Q: What does HSE06 give for HgCr2O4 (I41/amd) (biaxially strained by -1% in the (100) plane)?
A: The calculated smallest direct gap is 3.280 eV, the largest spin moment on one atom is 2.473 μB, the energy relative to the unstrained cell is 1.944 meV/atom and the mean in-plane stress, positive in tension is -2.726 GPa.
In experiments on HgCr2O4 (Fd-3m), the ordered moment is 1.74 μB (for Cr, assuming a single magnetic phase, at a low temperature, by neutron diffraction, on a polycrystal).

Task: estimate the LMBJ result for GeSe2 (C2/c) (constrained to the SiSe2 lattice).
Answer: calculated smallest direct gap 0.832 eV
In the lab, unstrained GeSe2 (P21/c) shows a band gap of 2.5 eV (crystalline).

Task: estimate the HSE06+D3(BJ) result for C13H9NSe (P212121) (under an applied pressure of 4 GPa) (remark: doubtful: the cell isn't fully relaxed).
Answer: calculated smallest direct gap 2.954 eV

Task: estimate the revM11 result for Ga3AlSe3S (P3m1) (+1.5% biaxial strain in the (0001) plane).
Answer: calculated smallest direct gap 6.157 eV